Simulation summary

According to DFT (PBEsol), CuAl2-type Ta$_{2}$Ni has an electronic density of states near the Fermi level (within about 0.2 eV) of 0.973 states/eV per atom, a direction-averaged Drude plasma frequency of 3.939 eV, a Drude plasma frequency for light polarized in the basal plane of 3.701 eV, a c-axis Drude plasma frequency of 4.376 eV, an orientation-averaged ρλ product of 10.13 10⁻¹⁶ Ω m² and a (ρλ)_ab of 11.31 10⁻¹⁶ Ω m².
According to WC, half-Heusler LuAuSn has an electronic density of states near the Fermi level (within about 0.2 eV) of 0.071 states/eV per atom.
At the DFT (PBE) level, WNbCSi [Pmm2] (on the lattice of WMoCSi) shows an electronic density of states near the Fermi level (within about 0.2 eV) of 0.571 states/eV per atom and a mean Fermi velocity ⟨v$_{F}$⟩ of 3.486 10⁵ m/s.
According to DFT (PBEsol), TiAgIrAl [F-43m] has an electronic density of states near the Fermi level (within about 0.2 eV) of 0.854 states/eV per atom, a mean Fermi velocity ⟨v$_{F}$⟩ of 2.751 10⁵ m/s, a Hill shear modulus of 43.30 GPa, a VRH Young's modulus of 120.5 GPa, a second-order elastic constant C$_{11}$ of 206.8 GPa and a second-order elastic constant C$_{12}$ of 175.0 GPa.
According to DFT (PBEsol), hexagonal TiB$_{2}$ has an electronic density of states near the Fermi level (within about 0.2 eV) of 0.126 states/eV per atom, a Hill shear modulus of 271.2 GPa, a VRH Young's modulus of 607.1 GPa, a second-order elastic constant C$_{11}$ of 678.4 GPa, a second-order elastic constant C$_{12}$ of 69.95 GPa and a second-order elastic constant C$_{13}$ of 109.9 GPa. In the lab, it shows a shear modulus of 262.6 GPa (single crystal, 300 K, rectangular parallelepiped resonance), a Young's modulus of 560 GPa (hexagonal), a C11 of 654.5 GPa (single crystal, 300 K, rectangular parallelepiped resonance), a C12 of 48.98 GPa (single crystal, 300 K) and a C13 of 98.4 GPa (single crystal, 300 K, rectangular parallelepiped resonance).
According to PBE+SOC, fcc Pd (-3% biaxial strain in the (001) plane) has an electronic density of states near the Fermi level (within about 0.2 eV) of 1.948 states/eV per atom, a mean Fermi velocity ⟨v$_{F}$⟩ of 3.035 10⁵ m/s, a direction-averaged Drude plasma frequency of 7.405 eV, a Drude plasma frequency for light polarized in the basal plane of 7.510 eV, a c-axis Drude plasma frequency of 7.191 eV and an orientation-averaged ρλ product of 4.094 10⁻¹⁶ Ω m². In experiments on unstrained Pd (Fm-3m), the plasma energy is 5.5 eV and the plasma energy is 6.5 eV (crystalline, Drude range up to 0.16 eV, damping 0.16 eV, optical).
According to DFT (PBEsol), hcp Tl has an electronic density of states near the Fermi level (within about 0.2 eV) of 0.410 states/eV per atom, a mean Fermi velocity ⟨v$_{F}$⟩ of 11.62 10⁵ m/s, a Hill shear modulus of 5.88 GPa, a VRH Young's modulus of 16.71 GPa, a second-order elastic constant C$_{11}$ of 38.85 GPa and a second-order elastic constant C$_{12}$ of 34.07 GPa. Experimentally, it has a shear modulus of 2.7 GPa, a Young's modulus of 8.3 GPa, a C11 of 40.8 GPa (single crystal, 300 K, ultrasonic pulse-echo) and a C12 of 35.4 GPa (single crystal, 300 K).
At the DFT (PBEsol) level, Hf$_{2}$ZrC$_{3}$ [I4/mmm] shows an electronic density of states near the Fermi level (within about 0.2 eV) of 0.134 states/eV per atom, a Hill shear modulus of 184.2 GPa, a VRH Young's modulus of 443.1 GPa, a second-order elastic constant C$_{11}$ of 486.8 GPa, a second-order elastic constant C$_{12}$ of 151.0 GPa and a second-order elastic constant C$_{13}$ of 107.1 GPa.